Within GAM, Cu₆InSn (space group No. 187) is found to have a formation energy per atom of -0.08 eV/atom.
Within PBEsol, RuIr3 (space group Cmmm) is found to have an average volume per atom of 13.9 Å³ per atom.
wurtzite AlAs (space group P63mc) (-2.4% uniaxial strain along [0001]) was studied in EV93, where its calculated band gap Eg equals 1.85 eV. In experiments on unstrained AlAs (phase not stated), the band gap is 2.2 eV (at 0 or 4 K).
Within r2SCAN, ordered MgS₀.₂Se₀.₆Te₀.₂ (space group No. 160) (remark: without LO-TO splitting) is found to have a highest phonon wavenumber at q = 0 (without LO–TO splitting) of 380 cm^-1.
Within PET-OMAD-S (machine-learned potential), InAlS₃ (space group No. 155) is found to have an elastic stiffness constant C44 of 30.99 GPa, a Poisson's ratio from the Hill-averaged bulk and shear moduli of 0.322, a longitudinal acoustic velocity (polycrystalline average) of 5.804 km/s, a vt (polycrystal) of 2.973 km/s and an elastic-constant Debye temperature TD of 368.5 K.
Within HSE06, CeFeGe₃ (space group No. 107) (+2% uniaxial strain parallel to [001]) is found to have a calculated band gap Eg of 0.00 eV. Experiment gives unstrained CeFeGe3 (I4mm) a band gap of 0 eV (a metal, no gap).
LiInP (space group P-3m1) was studied in r2SCAN, where its average volume per atom equals 20.9 Å³ per atom.
Within r2SCAN, GaAlSe3 (space group Cc) is found to have a bulk modulus of 33 GPa.
LuSbS (space group No. 139) was studied in mBEEF, where its formation energy per atom equals -1.32 eV/atom.
Within r2SCAN, Ru₄CoNi₅ (space group No. 10) is found to have a density of states within about 0.4 eV of the Fermi energy of 1.112 states/eV per atom, a degree of spin polarisation around EF of -33.02 % and a maximum site-projected spin moment of 2.066 Bohr magnetons.
ordered GaP₀.₈Sb₀.₂ (space group No. 119) was studied in PET-OMat-S (machine-learned potential), where its average volume per atom equals 22.5 Å³ per atom.
Within HSE06+BSE, RbMgSbCl₆ (space group No. 149) is found to have a binding energy of the lowest Q = 0 exciton of 1.127 eV, an energy of the first bright exciton of 3.298 eV and a refractive index at 589 nm including excitonic effects of 2.037.
Within PBEsol, AgAlSiO4 (space group I-4) is found to have a long-wavelength index of refraction (isotropic average) of 1.772 and a signed birefringence (nε − nω) of -0.035.
Ba₂CaZn₃O₃S₃ (space group No. 146) was studied in optPBE-vdW, where its elastic-constant Debye temperature TD equals 295.9 K.
BaSrMg (space group No. 216) was studied in MS-B86bl, where its calculated band gap Eg equals 0.00 eV.
ordered In₀.₅Ga₀.₅As (space group No. 26) was studied in HSEsol, where its calculated band gap Eg equals 0.61 eV. In the lab, In0.5Ga0.5As (alloy, F-43m) shows a band gap of 0.75 eV.
Within HSE06, CaYGe₂ (space group No. 38) (using the CaYSi₂ cell parameters) is found to have a calculated band gap Eg of 0.00 eV.
HfZrTiN₂ (space group No. 160) was studied in PBEsol (remark: without LO-TO splitting), where its highest phonon wavenumber at q = 0 (without LO–TO splitting) equals 520 cm^-1.
InGa4PAs4 (space group R3m) (+1.5% biaxial strain in the (0001) plane, other dimensions held) was studied in PET-OMAD-S+D3(BJ) (machine-learned potential), where its E_strained − E_unstrained equals 4.903 meV per atom and its direction-averaged in-plane stress σip (positive for tension) equals 2.268 GPa.
Zr3NiO (space group Cmcm) was studied in AM05, where its density of states within about 0.4 eV of the Fermi energy equals 0.712 states/eV per atom.
Pb₃Sn₂S₄Se (space group No. 160) was studied in LAK (remark: doubtful), where its electron effective mass m* equals 0.17 mₑ.
Within LDA, Ga3AlN4 (space group P3m1) (+1.2% biaxial strain in the (0001) plane) is found to have an average volume per atom of 11.1 Å³ per atom.
Within r2SCAN-L, TaWGeSi3 (space group P4mm) (+1.6% biaxial strain in the (100) plane, other dimensions held) is found to have a density of states within about 0.2 eV of the Fermi energy of 0.239 states/eV per atom.
Nb₃Mo₄Cu (space group No. 139) was studied in HSE06, where its elastic stiffness constant C33 equals 311.5 GPa, its elastic stiffness constant C44 equals 39.09 GPa, its Poisson's ratio from the Hill-averaged bulk and shear moduli equals 0.394, its longitudinal acoustic velocity (polycrystalline average) equals 5.510 km/s, its vt (polycrystal) equals 2.308 km/s and its elastic-constant Debye temperature TD equals 308.9 K.
Within HSE06, Mg₂ZnO₃ (space group No. 71) (+3.6% [010]/[100] shear strain) is found to have a calculated direct band gap of 5.218 eV.
zinc-blende BeSe ((001) in-plane biaxial strain of -1.5%) was studied in DD-r2SCANH, where its calculated band gap Eg equals 3.84 eV. In the lab, unstrained BeSe (F-43m) shows a band gap of 4.2 eV.
SrCuNiZn₂ (space group No. 63) (using the SrNiAuZn₂ cell parameters) was studied in MACE-MPA-0 (machine-learned potential), where its frequency of the lowest Γ-point optical mode (negative values denote imaginary frequencies) equals 45.64 cm^-1.
Within evGW0@PBEsol, HgGaBr4 (space group P-1) (at 1.5 GPa) is found to have a calculated direct band gap of 4.272 eV.
ordered Cs₀.₅Rb₁.₅Te (space group No. 115) was studied in LDA, where its directional harmonic mean hole mass ⟨1/mh*⟩⁻¹ equals 1.676 mₑ.
Sr₂AlTaO₆ (space group No. 87) was studied in r2SCAN (remark: without LO-TO splitting), where its highest phonon wavenumber at q = 0 (without LO–TO splitting) equals 868 cm^-1.
NaBiTi2O6 (space group C2/m) was studied in HSE06, where its average volume per atom equals 15.3 Å³ per atom.
ordered Hg₀.₂₅Mg₀.₇₅S (space group No. 115) was studied in rSCAN, where its average volume per atom equals 23.3 Å³ per atom.